HfSnO$_4$ (100) surface (Cmmm, no. 65), 13.5 Å film by HSE06@PBE => calculated bandgap energy 3.18 eV
RuCoNi (P3m1), (11-20) surface, 6.4 Å film by PBEsol => calculated bandgap energy 0.00 eV
Ga6InAlN8 (P-42m), C substituting for N (next to 3 Ga and 1 In), 12.5% C by PBEsol => unit-cell parameter a 4.527 angstrom, lattice parameter c 9.250 angstrom, average bond length at the dopant site (4 nearest neighbors) 2.021 angstrom, change in cell volume per atom 1.182 %
SnGe$_3$S$_2$Se$_2$ (Pm, no. 6), neutral V$_\text{Sn}$, 32-atom cell, from the pure elements by LDA (remark: doubtful: it includes the strain energy of another functional's geometry) => formation energy E$_f$ 2.26 eV
IrPt (R-3m), (10-10) surface, 4.7 Å film by LDA => surface energy per unit area 2.52 J/m2
Ga2SeS (P3m1), sheet, 1 layer by r2SCAN+D3(BJ) => ⟨d$_{NN}$⟩ 2.393 angstrom, vertical height h between the lowest and highest atoms 4.668 angstrom, unit-cell parameter a 3.664 angstrom
TaNbSe$_3$ (010) surface (P2$_1$/m, no. 11), 5.2 Å film by PBE => conduction band minimum below the vacuum level 4.29 eV
Co$_3$Ge$_2$ (11$\bar{2}$0) surface (P$\bar{6}$m2, no. 187), 5.8 Å film by PBEsol => net magnetization 0.53 Bohr magnetons per atom
TiBi2AlO6 (R-3), (11-20) surface, 8.3 Å film by PBEsol => mean density of states in a window of roughly ±0.2 eV centred on E$_F$ 0.161 states/eV per atom
AlIn$_2$P$_2$As (Cm, no. 8) by PBE => average electron effective mass 0.07 m_0
ZnIn$_2$ (101) surface (I4/mcm, no. 140), 8.6 Å film by LDA (remark: doubtful: it includes the strain energy of another functional's geometry) => surface energy per unit area 0.73 J/m2
BiSbTe3 (R3m), sheet, 3 layers by HSE06@PBE (remark: doubtful) => conduction band minimum below the vacuum level 4.29 eV
CuC$_2$N$_2$S$_2$ (P$\bar{1}$, no. 2), neutral V$_\text{Cu}$, 28-atom cell by LDA => mean density of states in a window of roughly ±0.4 eV centred on E$_F$ 0.376 states/eV per atom
CeFeNiSi (001) surface (Cmcm, no. 63), 4.0 Å film by PBE => ⟨d$_{NN}$⟩ 2.250 angstrom, slab thickness between the outermost nuclei 2.822 angstrom, shortest interatomic distance 2.211 angstrom
SnSTe (P3m1, no. 156), two-dimensional structure, 1 layer by LDA => calculated bandgap energy 0.00 eV
tantalum(IV) sulfide (R$\bar{3}$m, no. 166), two-dimensional structure, 4 layers by optB88-vdW => work function Φ 5.22 eV [measured: TaS2 (P63/mmc): work function 5.6 eV]